DFT results

| Compound | Space group | Method | Remark | Result | expt. |
|---|---|---|---|---|---|
| TaCuAl2 | I-4m2 | EAM (force field) | doubtful: it relaxed to a cell whose proportions differ from the given one's by over 8% | elastic constant C11 112.0 GPa; elastic constant C12 154.3 GPa; elastic constant C13 118.7 GPa; elastic constant C33 133.5 GPa; elastic constant C44 61.24 GPa | - |
| KFeCl3 | Pnma | GGA-PBEsol | - | volume 22.3 Å³/atom | volume 23.70 Å³/atom (diffraction) |